DFT results

* NiIn₂ [#140]: LAK D(E) averaged from about 0.4 eV below to about 0.4 eV above EF 0.443 states/eV per atom
* MnSeTe, sheet, two layers, turned 180°, Se over Se: HSE03 (remark: doubtful) workfunction 4.8 eV
* Ta₂Pd₅Ir₅ [#10], 1 + 1 superlattice: DFT-PBEsol E_form -0.3 eV atom⁻¹
* SrLaCo [#63]: DFT-HSE06 E_form 0.3 eV atom⁻¹
* Hf₂Zr₂RuRh₃ [#8], 2 + 2 superlattice: DFT-HSE06 calculated bandgap energy 0.0 eV
* A15 V₃Sn [#223]: SevenNet-0 (machine-learned potential) cell volume per atom 15 Å^3/atom [observed: volume 15.39 Å³/atom (diffraction)]
* Ti4Fe3Ir [P4/mmm]: BEEF-vdW magnetic moment per atom 0.1 μB per atom
* Pt₂Pd₂SiGe [#99], 1 + 1 superlattice: PET-OMat-S (machine-learned potential) ΘD (elastic) 231.2 K
* Au2AgIn [Pmmn]: DFT-PBEsol E_form -0.2 eV atom⁻¹
* Co₄Al₃Si [#123]: DFT-r2SCAN magnetic moment per atom 0.2 μB per atom
* TiCo₂Pt [#123]: DFT-HSE06 (remark: doubtful) D(E) averaged from about 0.4 eV below to about 0.4 eV above EF 0.274 states/eV per atom, spin polarization near EF -60.70 %, largest on-site spin moment 1.638 μ_B
* AlB2-type zirconium boride: PET-OMat-S (machine-learned potential) compression modulus 226 GPa [observed: bulk modulus 218 GPa]
* layered lithium niobite: MACE-MPA-0 (machine-learned potential) cell volume per atom 10 Å^3/atom [observed: volume 9.66 Å³/atom (diffraction)]
* Pd₆CuAuIn₂ [#5], 1 + 1 superlattice: MACE-MPA-0 (machine-learned potential) G_Hill 39.81 GPa, Young's modulus E in the Hill approximation 108.5 GPa, largest normal-mode wavenumber at the simulation cell's Brillouin-zone center 187.8 cm⁻¹, Poisson's ratio νH in the Hill approximation 0.362, speed of sound (longitudinal, polycrystalline) 3.998 km s⁻¹, transverse acoustic velocity vT in polycrystalline form 1.859 km s⁻¹
* NbMoCN [#187], 4 + 4 superlattice: TM E_form -0.5 eV atom⁻¹
* ZrTaV₄ [#51], 2 + 2 superlattice: DFT-r2SCAN cell volume per atom 16 Å^3/atom
* Ti₂RhAu₃ [#99]: DFT-PBEsol D(E) averaged from about 0.4 eV below to about 0.4 eV above EF 0.661 states/eV per atom
* Ba2ZrNbO6 [Pmma], 2 + 2 superlattice: SCAN+rVV10 cell volume per atom 14 Å^3/atom
* CaMgZn₂O₂S₂ [#156], 1 + 1 superlattice: DFT-PBEsol me* 0.27 mₑ
* InAsSSe₂ [#156]: rev-vdW-DF2 E_form -0.3 eV atom⁻¹
* CrFeNi₈ [#83], 1 + 1 superlattice: SevenNet-l3i5 (machine-learned potential) E_form -0.1 eV atom⁻¹
* TaNbZn₄Tl₂ [#123], 1 + 1 superlattice: SevenNet-l3i5 (machine-learned potential) cell volume per atom 18 Å^3/atom
* MnFeIr₄Co₂ [#47], 1 + 1 superlattice: r2SCAN+rVV10 (remark: doubtful) cell volume per atom 13 Å^3/atom
* Po₃Bi₂, freestanding sheet, two layers, turned 180°, Po over a deeper Po: HSEsol calculated bandgap energy 0.4 eV